Simulation summary

| Formula | Symmetry | experiment | Method | Remark | Formation enthalpy [eV per atom] |
|---|---|---|---|---|---|
| LuScTe | P4/nmm | - | rSCAN | doubtful: it includes the strain energy of another functional's geometry | -0.9 |
| cubic strontium disilicide | - | SrSi2 (I41/amd): formation enthalpy -120.9 kJ/mol, or -0.4177 eV/atom (298 K, Knudsen effusion mass spectrometry and weight loss) | r2SCAN | - | -0.4 |
| CaMgPSbSr | Cmc2$_1$ | - | LDA | doubtful: it includes the strain energy of another functional's geometry | -1.1 |
| MoNiTi | I4mm | - | HSE06 | doubtful: it includes the strain energy of another functional's geometry | 0.0 |
| AuCuRhY | Pmmm | - | PBEsol | - | -0.5 |
| Pb$_6$Se$_7$Sn | R-3m | - | LDA | doubtful: it includes the strain energy of another functional's geometry | -0.5 |
| Al$_2$MgZn$_2$ | I4/mmm | - | MS-B86bl | - | 0.0 |
| SrZn2Cl5F | Cm | - | AM05 | doubtful: it includes the strain energy of another functional's geometry | -1.8 |
| AuNi$_2$W | P4/mmm | - | MACE-MPA-0 (machine-learned potential) | - | 0.0 |
| MoS$_6$V$_2$ | R-3 | - | vdW-DF | - | -1.0 |
| CCuHf$_2$ | P6$_3$/mmc | - | MS-B86bl | - | -0.5 |
| MgS$_2$Zn | I4$_1$/amd | - | LDA | doubtful: it includes the strain energy of another functional's geometry | -1.2 |
| CsPbSb | R3m | - | PBEsol | - | -0.3 |
| AsIn$_6$P$_3$Sb$_2$ | P3m1 | - | WC | doubtful: it includes the strain energy of another functional's geometry | -0.1 |
| Rh$_5$Sn | Cmmm | - | LDA | - | -0.2 |
| SnS$_2$ (tin disulfide) | Pbcn | SnS2 (P-3m1): formation enthalpy -40 kcal/mol, or -0.578 eV/atom (298 K) | vdW-DF | - | -0.3 |